## Al₃CuTiSc in No. 156, SL with (m, n) = (1, 1)
LDA results
calculated energy gap: 0.00 eV

## BaSrAt4 in P-3m1, 1 + 1 superlattice
PBEsol+D3 results
calculated energy gap: 2.73 eV

## Pt₃Al₃Nb₂ in No. 59, SL with (m, n) = (2, 2)
HSE06 results
calculated energy gap: 0.00 eV

## ordered Cs₀.₅Rb₀.₅BrCl₂ in No. 166, SL with (m, n) = (1, 1)
r2SCAN results
calculated energy gap: 2.66 eV

## GaNiSc in No. 74
HSE06 results
calculated energy gap: 0.00 eV

## Al₂InPSb₂ in No. 44
HSE06 results
calculated energy gap: 1.56 eV

## BiAl₂Rb₂AsH₂ in No. 7, SL with (m, n) = (2, 2)
HSE06 results
calculated energy gap: 1.98 eV

## wurtzite-derived zinc antimony nitride
HSE06 results
calculated energy gap: 1.58 eV
experiment: Zn2SbN3 (alloy, P63mc): band gap = 1.55 eV (film, 4.25 K, near-band-edge photoluminescence)